Q: What does GGA-PBE give for a Ga dopant on a Sn site in Ge7 Sn1 (space group Pmm2, no. 25) (substituted fraction x = 1/4)?
A: The lattice constant a is 4.124 Å, the lattice constant b is 8.276 Å, the lattice constant c is 5.867 Å, the mean distance from the doped site to its 4 nearest neighbours is 2.494 Å and the change in volume per atom is -1.406 %.

Task: estimate the GGA-PBEsol result for C5 Hf4 Nb1 (space group I4/mmm, no. 139).
Answer: lattice constant a 3.235 Å, lattice constant c 22.82 Å, density 12.06 g/cm³, mean distance to the nearest neighbour 2.262 Å and shortest distance between two atoms 2.228 Å

Q: What does GGA-PBE give for a Mg dopant on an In site (site 1 of 3) in Au4 In7 Sn1 (space group P-43m, no. 215) (substituted fraction x = 1/14)?
A: The lattice constant a is 6.676 Å, the mean distance from the doped site to its 4 nearest neighbours is 2.835 Å and the change in volume per atom is -1.370 %.

Q: What does rVV10 give for a Ta dopant on a Zr site (6-fold site) in S1 Se2 Te1 Zr2 (space group P3m1, no. 156) (substituted fraction x = 1/8)?
A: The lattice constant a is 3.722 Å, the lattice constant c is 13.13 Å, the mean distance from the doped site to its 6 nearest neighbours is 2.660 Å and the change in volume per atom is -1.721 %.

Q: What does GGA-PBEsol give for Cd1 Hg4 Se6 Zn1 (space group Cm, no. 8)?
A: The lattice constant a is 7.394 Å, the lattice constant b is 12.80 Å, the lattice constant c is 7.399 Å, the density is 7.313 g/cm³, the mean distance to the nearest neighbour is 2.560 Å and the β of the conventional cell is 109.4 °.

Q: What does GGA-PBEsol give for a Sb dopant on a Bi site in Bi2 Cs1 (space group Fd-3m, no. 227) (x_Sb = 6.25%) (remark: doubtful: differences from other cells or methods may come from unequal k-meshes, smearings or other settings)?
A: The lattice constant a is 9.589 Å, the mean distance from the doped site to its 6 nearest neighbours is 3.368 Å and the change in volume per atom is -1.512 %.

Q: What does GGA-PBE give for YSc4N5 (space group Immm)?
A: The lattice constant a is 3.243 Å, the lattice constant b is 4.611 Å and the lattice constant c is 16.26 Å.

Q: What does GGA-PBEsol give for Te substituting for As in Ba2Mn3As2O2 (space group I-4m2) (1 in 8)?
A: The lattice constant a is 4.055 Å, the lattice constant c is 20.08 Å, the mean distance from the doped site to its 4 nearest neighbours is 2.631 Å and the change in volume per atom is 1.474 %.

Task: estimate the rVV10 result for Ge1 I2 (space group R-3m, no. 166).
Answer: lattice constant a 4.288 Å, lattice constant c 20.78 Å, density 4.915 g/cm³, mean distance to the nearest neighbour 3.056 Å and mean distance from Ge to its 6 nearest neighbours 3.056 Å

Q: What does GGA-PBE give for Sb substituting for Hg in Pt2HgSe3 (space group P-3m1) (25% Sb)?
A: The lattice constant a is 7.545 Å, the lattice constant c is 5.475 Å, the mean distance from the doped site to its 6 nearest neighbours is 3.020 Å and the change in volume per atom is 0.914 %.

Q: What does GGA-PBEsol give for Nb substituting for W (site 1 of 2) in TlW6O18 (space group P6mm) (1 in 6)?
A: The lattice constant a is 7.396 Å, the lattice constant c is 7.813 Å, the mean distance from the doped site to its 6 nearest neighbours is 1.979 Å and the change in volume per atom is 1.860 %.

Task: estimate the r²SCAN result for Ge1 N4 Si2 (space group P1, no. 1).
Answer: lattice constant a 5.723 Å, lattice constant b 7.881 Å and lattice constant c 7.914 Å

When GeP (C2/m) is measured, a = 15.195, b = 3.634, c = 9.194 Å (single crystal, single-crystal X-ray diffraction, on the paper's own axes). When GeP (tetragonal high-pressure phase (distorted NaCl), quenched, I4mm) is measured, the density is 4.9 g/cm³ (X-ray density).
Task: estimate the r2SCAN+D3(BJ) result for monoclinic GeP (space group C2/m).
Answer: lattice constant a 15.38 Å, lattice constant b 3.631 Å, lattice constant c 9.243 Å, density 4.094 g/cm³, mean distance to the nearest neighbour 2.338 Å and β of the conventional cell 102.4 °

Q: What does GGA-PBE give for an Au dopant on an Ag site (6-fold site) in Ag4 Eu1 Sb2 (space group R-3m, no. 166) (x_Au = 25%)?
A: The lattice constant a is 4.747 Å, the lattice constant c is 24.84 Å, the mean distance from the doped site to its 6 nearest neighbours is 2.919 Å and the change in volume per atom is 0.524 %.

Task: estimate the GGA-PBE result for C2 Ge1 Pb3 (space group P3m1, no. 156).
Answer: lattice constant a 3.983 Å and lattice constant c 10.33 Å

Q: What does GGA-PBE give for a 2D form of Hf1 S5 Se1 Sn2?
A: The lattice constant a is 3.707 Å, the lattice constant b is 19.37 Å, the mean distance to the nearest neighbour is 2.581 Å, the height between the outermost atoms is 3.101 Å and the mean distance from S to its 3 nearest neighbours is 2.594 Å.